DFT results

Calculations on BiGaIn$_6$ [P4/mmm] (ε$_{biax}$ = +3% in the (100) plane) with PBEsol yield a calculated band gap of 0.00 eV.
Calculations on HfWO4 [I41md] (on the lattice of IrWO4) with r²SCAN yield a density of states within about 0.4 eV of the Fermi level of 0.372 states/eV per atom.
Calculations on Nb$_2$FeCa$_3$O$_9$ [P-3m1] (at 3 gigapascals) with HSE06 yield a density of states within about 0.4 eV of the Fermi level of 0.049 states/eV per atom, a spin polarisation near the Fermi level of -97.05 % and a largest spin moment on one atom of 3.645 μB.
With HSE06, we obtain for RhCuF$_6$ [R-3] a largest spin moment on one atom of 1.092 μB.
With PET-OMAD-S (machine-learned potential), we obtain for In$_2$Ba$_3$Ge$_4$ [C2/m] a volume of 28.3 Å³ per atom.
Calculations on Ga$_2$CoRh$_4$Mg [P4/mmm] (under +1.2% shear between [001] and [110]) with HISS yield a density of states within about 0.2 eV of the Fermi level of 0.242 states/eV per atom, a spin polarisation near the Fermi level of -0.85 % and a largest spin moment on one atom of 2.530 μB.
With r2SCAN+rVV10, we obtain for Pb$_3$AsClBr$_2$ [P4/mmm] (remark: doubtful: it includes the strain energy of another functional's geometry) a formation energy of -0.80 eV per atom.
Calculations on CO$_2$ [Pnma] (at 1.5 gigapascals) with LDA yield a hole mass (harmonic mean over directions) of 3.592 m_e.
With MS-PBEl, we obtain for CoAg2AuIn2 [P3m1] (on the lattice of CoAg2CuIn2) a density of states within about 0.2 eV of the Fermi level of 0.281 states/eV per atom, a spin polarisation near the Fermi level of -17.66 % and a largest spin moment on one atom of 1.813 μB.
Calculations on HfCdCu$_2$Se$_4$ [Ama2] with SG4 (remark: doubtful: it includes the strain energy of another functional's geometry) yield a formation energy of -0.45 eV per atom.
With MS-PBEl, we obtain for VPtGe [P21/m] a density of states within about 0.2 eV of the Fermi level of 0.485 states/eV per atom.
With PBEsol+DMFT, we obtain for AuVTi$_2$ [P4$_2$/mmc] a largest lasting moment of a d shell in the paramagnet of 0.542 μB, a largest instantaneous moment of a d shell of 2.062 μB and a mass enhancement of the quasiparticles of 1.426.
With HSE06, we obtain for In2Ga2PAs3 [Cmm2] (P1 order with 67% unlike pairs) an energy relative to the Cmm2 order of 0.511 meV/atom.
Calculations on Na2ZnBr4 [Cmmm] with LDA (remark: doubtful: it includes the strain energy of another functional's geometry) yield a formation energy of -1.47 eV per atom.
With CHGNet 0.3.0+D3(BJ) (machine-learned potential), we obtain for TiSHCl [R3m] (ε$_{biax}$ = -1.6% in the (0001) plane) a volume of 14.4 Å³ per atom.
Calculations on Al$_4$CuIr$_2$ [R-3m] (ε$_{biax}$ = +1% in the (0001) plane) with r²SCAN yield a strain normal to the (0001) plane of -0.670 %.
Calculations on ZnLaGe [P6$_3$/mmc] with PET-OMAD-S (machine-learned potential) yield a shear modulus (Hill average) of 46.64 GPa, a Young's modulus (Hill average) of 115.2 GPa, an elastic constant C11 of 149.0 GPa, an elastic constant C12 of 36.76 GPa, an elastic constant C13 of 48.50 GPa and an elastic constant C33 of 95.37 GPa.
With HSE06+D3(BJ), we obtain for Lu2Br5 [P21/m] (+1.5% uniaxial strain along [010]) an energy relative to the unstrained cell of 1.217 meV/atom and a uniaxial stress, positive in tension of 0.924 GPa.
With r²SCAN, we obtain for MgGeP$_2$ [I-42d] a hole mass (harmonic mean over directions) of 0.308 m_e and a median energy of the optical transitions of 4.698 eV.
Calculations on Ga$_3$Co$_4$Mn [Pmmm] (ε$_{biax}$ = +1.6% in the (100) plane) with PBEsol yield a magnetic moment of 0.57 μB per atom.
With RPA@PBEsol, we obtain for Co$_2$Ni$_3$ [Cmmm] (remark: doubtful: it includes the strain energy of another functional's geometry) a formation energy of 0.09 eV per atom.
With r2SCAN-L, we obtain for W4Ir2PtAg [Pmm2] (-0.5% biaxial strain in the (001) plane) a density of states within about 0.2 eV of the Fermi level of 0.525 states/eV per atom.
Calculations on Ni$_2$Co$_3$Pd$_2$ [R3m] with r²SCAN yield a lattice constant a of 2.584 Å, a lattice constant c of 43.87 Å, a density of 9.953 g/cm³ and a mean distance to the nearest neighbour of 2.495 Å.
With r2SCAN+rVV10, we obtain for WNi4Al3 [I4/mmm] (+2% uniaxial strain along [001], other dimensions held) a density of states within about 0.2 eV of the Fermi level of 0.524 states/eV per atom, an energy relative to the unstrained cell of 3.948 meV/atom and a uniaxial stress, positive in tension of 5.067 GPa.
Calculations on ZnHg$_5$Se$_5$Te [P3] (ε$_{biax}$ = +3% in the (0001) plane) with r²SCAN yield a strain normal to the (0001) plane of -2.315 %.
Calculations on In$_3$Al$_5$Cu$_4$Cr$_2$ [C2] with PBEsol yield a density of states within about 0.4 eV of the Fermi level of 0.434 states/eV per atom, a spin polarisation near the Fermi level of -17.40 % and a largest spin moment on one atom of 2.648 μB.
With r²SCAN, we obtain for NiBa$_2$P$_2$ [I4/mmm] (at 2 gigapascals) a lattice constant a of 4.558 Å, a lattice constant c of 14.56 Å, a density of 4.342 g/cm³, a mean distance to the nearest neighbour of 2.527 Å, a shortest distance from P to its first shell of neighbours of 2.093 Å and a longest distance from P to its first shell of neighbours of 2.093 Å.
Calculations on RuTiBa$_2$O$_6$ [P4/mmm] with PBEsol yield a formation energy of -2.56 eV per atom.
Calculations on SmYCo [Immm] (-1% biaxial strain in the (100) plane) with MACE-MPA-0 (machine-learned potential) yield an energy relative to the unstrained cell of 1.162 meV/atom and a mean in-plane stress, positive in tension of -0.752 GPa.
Calculations on SbTeSe$_4$ [C2/m] (R-3m configuration) with r2SCAN+D3(BJ) yield a density of 5.787 g/cm³ and a mean distance to the nearest neighbour of 2.793 Å.
With HSE06, we obtain for Sr$_2$SiO$_4$ [I4/mmm] a formation energy of -2.92 eV per atom. In the lab, Sr2SiO4 (phase not stated) shows a formation enthalpy of -2304.5 kJ/mol (298 K).
With r²SCAN, we obtain for CaB$_6$ [Pm-3m] a volume of 10.1 Å³ per atom. In experiments on it, the volume is 10.17 Å³/atom (diffraction).